Simulation summary

Experiment gives Cs2RbYF6 (Fm-3m) a volume of 22.29 Å³/atom (diffraction). Calculations on Cs₂RbYF₆ in P-1, no. 2 with r2SCAN yield a volume of 25.0 Å³ per atom.
With PBE, we obtain for FeTiS₂ in P-3m1, no. 164 (ISPIN = 1) a density of 5.13 g/cm³, a cohesive energy of 4.95 eV/atom and a states at Fermi level of 0.67 per eV per atom.
Calculations on RbCoO₂ in Ima2, no. 46 with r²SCAN+rVV10 yield an energy of formation of -1.45 eV per atom.
When MoCl4 (phase not stated) is measured, the density is 3.192 g/cm³. Calculations on α-MoCl₄ with r²SCAN+U+rVV10 yield a density of 3.20 g/cm³ and an energy above competing phases of 36 meV/atom.
With PBEsol+DMFT at 600 K with a fixed double counting, paramagnetic, we obtain for CoPd₂Te₄ in C2/m, no. 12 (double counting: fixed, kelvin: 600) a paramagnet's gap by DMFT of 0.0 eV, a mass enhancement by DMFT of 1.4, an electronic heat capacity coefficient γ by DMFT, per formula unit of 16.3 mJ/(mol K²), a paramagnet's largest lasting local moment along one axis by DMFT of 0.5 μB and a largest instantaneous local moment along one axis by DMFT of 1.49 μB.
With r²SCAN+rVV10, we obtain for Li5ZnSnSb in R3m a volume of 17.0 Å³ per atom.
Calculations on tetradymite (Bi₂Te₂S) with rev-vdW-DF2 yield a net moment of 0.00 μB per atom.
Calculations on CaCoGe in P4/nmm, no. 129 with r2SCAN yield an energy of formation of -0.43 eV per atom.
Calculations on Cs2AgCl4 in Cmce with HSEsol yield a net moment of 0.00 μB per atom.
Calculations on CaCrF4 in P-1 with r²SCAN+U yield a computed least direct gap of 2.94 eV.
Calculations on GdYMg₂Au₄ in P4/mmm, no. 123 with r2SCAN yield an energy of formation of -0.78 eV per atom.
With r2SCAN, we obtain for ThNi₂Si in Pmma, no. 51 a volume of 16.7 Å³ per atom.